Simulation summary

1. Ba2Cu3AgO4 (space group C2/m): r2SCAN+rVV10 volume 16.7 Å³ per atom
2. GaAl2As3 (space group I-4m2), +2% strain applied along the [001] axis: PET-MAD-S 1.6 (machine-learned potential) volume 23.1 Å³ per atom
3. face-centered cubic iridium, +1.6% strain applied along the [110] axis: rMS-RPBEl volume 14.1 Å³ per atom; vs experimental value: unstrained Ir (Fm-3m): volume 14.15 Å³/atom (diffraction)
4. Cs3RbAu2P2 (space group Pm), +1.5% biaxial strain in the (001) plane: r2SCAN-L volume 34.5 Å³ per atom
5. Hf2Zr2O (space group P4/mmm): MACE-MPA-0 (machine-learned potential) volume 18.6 Å³ per atom
6. Pd3Cu (space group Pmm2): HSE06 volume 14.4 Å³ per atom
7. As5AlN3P3 (space group P3m1): HSE06 volume 21.4 Å³ per atom
8. wurtzite magnesium selenide (space group P6_3mc), under biaxial strain of +3.6% in the (11-20) plane: GGA-PBEsol volume 27.1 Å³ per atom